Calculations on tungstenite (WS2) (No. 194) with r2SCAN meta-GGA yield a computed widest gap near the Fermi level of 1.130 eV and a computed gap between filled and empty levels of 1.130 eV. When WS2 (P63/mmc) is measured, the band gap is 1.4 eV (layered van der Waals crystal, 300 K, ionic liquid-gated ambipolar transistor transfer curves).
With r2SCAN meta-GGA, we obtain for a neutral Zr vacancy in Zr2Ir (I4/mcm) (24-atom cell) a density of states within about 0.4 eV of the Fermi level of 0.974 states/eV per atom.
With revPBE+D3(BJ), we obtain for α-Ga2O3 a computed widest gap near the Fermi level of 2.880 eV and a computed gap between filled and empty levels of 2.880 eV. In the lab, it shows a band gap of 5.1 eV (α, corundum).
Calculations on monoclinic SnPb3Se2Te2(1 0 0) surface (No. 12) (d_slab = 14.4 Å) with DFT (PBE) yield an electron affinity of 3.6 eV.
Calculations on monoclinic ordered Bi2S2.5Te0.5 (No. 12) with PBE+D3 yield a mean electron mass of 0.19 electron masses.
With DFT (PBEsol), we obtain for tetragonal In2AlSb3(1 0 0) surface (No. 119) (d_slab = 9.1 Å) an ionization potential of 4.7 eV.
Calculations on monoclinic FeAsS(0 1 0) surface (No. 14) (d_slab = 8.4 Å) with r2SCAN+rVV10 (remark: doubtful) yield a work function of 4.8 eV.
Calculations on orthorhombic ordered Ta0.5Nb0.5WMo(0 1 0) surface (No. 38) (d_slab = 6.8 Å) with DFT (PBEsol) yield a mean distance to the nearest neighbour of 2.707 Å, a distance between the film's outermost nuclei of 4.645 Å and a shortest distance between two atoms of 2.672 Å.
Calculations on In2TeSe (Cm) with PBE+D3(BJ) yield a lattice constant a of 17.31 Å, a lattice constant b of 4.186 Å, a lattice constant c of 12.84 Å, a density of 5.590 g/cm³, a mean distance to the nearest neighbour of 2.726 Å and a β of the conventional cell of 123.3 °.
Calculations on orthorhombic Hf3Nb5C2N6 (No. 38) with r2SCAN meta-GGA yield a density of 10.23 g/cm³, a mean distance to the nearest neighbour of 2.199 Å, a lattice constant a of 4.425 Å, a lattice constant b of 6.417 Å, a lattice constant c of 12.67 Å and a mean distance from N to its 6 nearest neighbours of 2.256 Å.
Calculations on monoclinic ordered Hf0.5Zr0.5MoS4 (No. 6) with r2SCAN+rVV10 (remark: doubtful: it includes the strain energy of another functional's geometry) yield an energy of formation of -1.3 eV per atom.
Calculations on tetragonal In2Te5 (No. 87) with PET-OMat-S (machine-learned potential) yield an energy of formation of -0.2 eV per atom. In experiments on In2Te5 (phase not stated), the formation enthalpy is -175.3 kJ/mol (298.15 K).
With WC, we obtain for monoclinic Na8TiSn3O12 (No. 5) (remark: doubtful) a hole mass (harmonic mean over directions) of 5.138 m_e.
Calculations on orthorhombic CoPd2Ni (No. 47) with r2SCAN meta-GGA yield a computed band gap of 0.0 eV.
Calculations on L11 NiCu(11-20) surface (d_slab = 7.4 Å) with optB88-vdW yield a density of states within about 0.2 eV of the Fermi level of 1.243 states/eV per atom.
Calculations on Au5CuSn6 (R-3) with LDA (VWN) yield a density of states within about 0.4 eV of the Fermi level of 0.365 states/eV per atom.
With DFT (PBE), we obtain for a neutral Al-on-In antisite defect (site 2 of 4) in trigonal ordered In0.5Al0.5N (No. 156) (48-atom cell, chemical potentials of the pure elements) a defect formation energy of -3.4 eV.
With r2SCAN+D4, we obtain for neutral B at an interstitial site in trigonal Ba3N (No. 162) (supercell of 24 atoms, under barium-rich conditions) (remark: doubtful: it includes the strain energy of another functional's geometry) a defect formation energy of 0.4 eV.
With DFT (PBEsol), we obtain for a (100) film of ScInN2 (about 10 Å thick ({110} on the underlying cubic axes)) a lattice constant a of 3.231 Å, a lattice constant b of 9.109 Å, a mean distance to the nearest neighbour of 2.178 Å and a height between the outermost atoms of 8.081 Å.
With DFT-LDA, we obtain for orthorhombic PdNiSi2(0 1 0) surface (No. 31) (d_slab = 10.7 Å) (remark: doubtful: it includes the strain energy of another functional's geometry) a surface energy of 2.1 J/m².
With PBEsol+D3, we obtain for an Al substitutional on Zn in rhombohedral ordered Mg0.5Zn0.5SnO3 (No. 146) (1 of 4 replaced) (remark: doubtful: it includes the strain energy of another functional's geometry) a substitution energy of -2.2 eV.
With DFT (PBEsol), we obtain for rhombohedral In2CS(11-20) surface (No. 160) (d_slab = 5.7 Å) an ionization potential of 4.8 eV.
With SevenNet-0 (machine-learned potential), we obtain for orthorhombic TiVSi4 (No. 38) a volume of 14 Å³ per atom.
Calculations on an As substitutional on P (next to 1 Al and 3 Ga) in monoclinic ordered In0.4Ga0.4Al0.2P (No. 8) (1 of 15 replaced) with r2SCAN meta-GGA yield a lattice constant a of 13.22 Å, a lattice constant b of 3.989 Å, a lattice constant c of 9.795 Å, a mean distance from the doped site to its 4 nearest neighbours of 2.462 Å and a change in volume per atom of 0.756 %.
Calculations on a (001)-cut slab of TiO2 (thickness ≈ 14 Å, Se substituted for the outermost O) with HSE06 hybrid DFT yield a computed band gap of 2.6 eV.
With PBE+D3(BJ), we obtain for TaRhTe4 (Pmn21) an energy of formation of -0.4 eV per atom.
With DFT (PBE), we obtain for a (010)-cut slab of AgAl3 (film thickness ~12 Å, {110}-oriented with respect to the parent cubic axes, Cu in place of the outermost Ag) (remark: doubtful) a density of states within about 0.2 eV of the Fermi level of 0.489 states/eV per atom.
With PET-OMat-S+D3(BJ) (machine-learned potential), we obtain for RbKSe3 (Cm) a shear modulus (Hill average) of 9.78 GPa, a Young's modulus (Hill average) of 24.80 GPa, a Poisson's ratio (Hill average) of 0.268, a longitudinal speed of sound in a polycrystal of 2.834 km/s, a transverse speed of sound in a polycrystal of 1.596 km/s and an elastic Debye temperature of 167.8 K.
With DFT (PBE), we obtain for Pt(0 0 1) surface (d_slab = 21.8 Å) a mean distance to the nearest neighbour of 2.790 Å, a distance between the film's outermost nuclei of 19.71 Å and a shortest distance between two atoms of 2.768 Å.
With DFT-LDA, we obtain for an ultrathin sheet of monoclinic NbWS2Se2 (No. 8) (1-layer slab) (remark: doubtful) a work function of 5.7 eV.
With HSE06 hybrid DFT, we obtain for tetragonal ordered Zr0.5Ti0.5O2(1 0 0) surface (No. 119) (d_slab = 3.9 Å) a computed band gap of 5.4 eV. When bulk Zr0.5Ti0.5O2 (alloy, Pbcn) is measured, the band gap is 3.65 eV (diffuse reflectance at room temperature).
With PBE+D3(BJ), we obtain for a sheet of NbSe2 (P63/mmc) (3 layers) a density of states within about 0.2 eV of the Fermi level of 0.630 states/eV per atom.